Simulation summary

## EuCuSF [P4/nmm, No. 129]
DFT-r2SCAN results
average volume per atom: 16.3 A^3/atom
measured: volume = 16.85 Å³/atom (diffraction)

## Ta3PdPt2 [P4/mmm, No. 123]
MACE-MPA-0 (machine-learned potential) results
average volume per atom: 16.3 A^3/atom

## Sn2Te3 [R-3m, No. 166]
DFT (LDA) results
average volume per atom: 30.4 A^3/atom

## CaS2C2O6F6 [R-3, No. 148], -2.4% biaxial strain in the (0001) plane
PET-OMat-S+D3(BJ) (machine-learned potential) results
average volume per atom: 14.8 A^3/atom

## SrPbGe2O6 [Fm-3m]
SevenNet-0 (machine-learned potential) results
average volume per atom: 11.7 A^3/atom

## BaBiTe2F [C2/m, No. 12]
PET-MAD-S 1.6+D3(BJ) (machine-learned potential) results
average volume per atom: 31.4 A^3/atom

## PtCu5Al4 [P3m1, No. 156], -1.2% biaxial strain in the (0001) plane
DFT-HSE06 results
average volume per atom: 13.7 A^3/atom

## Zr2VS4Se2 [Cm, No. 8]
rev-vdW-DF2 results
average volume per atom: 21.4 A^3/atom

## BaCo3Ni2 [P6/mmm, No. 191]
DFT-HSE06 results
remark: doubtful: the cell isn't fully relaxed
average volume per atom: 16.5 A^3/atom

## L12 TaCo3
PET-OMAD-S (machine-learned potential) results
average volume per atom: 11.5 A^3/atom
measured: volume = 12.36 Å³/atom (diffraction)

## Ca2Au2STeF2 [P4mm]
rev-vdW-DF2 results
average volume per atom: 18.7 A^3/atom

## niobium diphosphide (NbP2) [C2/m, No. 12], +2% biaxial strain in the (001) plane
WC results
average volume per atom: 16.2 A^3/atom

## Al4NP2Sb [P3m1]
DFT-PBEsol results
average volume per atom: 19.6 A^3/atom

## Co6PtNi [C2/m], -1.2% uniaxial strain along [100]
EAM (force field) results
average volume per atom: 11.4 A^3/atom

## Al2Ga2N2PAs [Amm2], Amm2 order with 50% unlike pairs
MACE-MPA-0 (machine-learned potential) results
remark: doubtful: it relaxed to a cell whose proportions differ from the given one's by over 8%
average volume per atom: 15.8 A^3/atom

## W5Co [Cmmm, No. 65], -1.5% uniaxial strain along [100]
PET-OMat-S (machine-learned potential) results
average volume per atom: 15.3 A^3/atom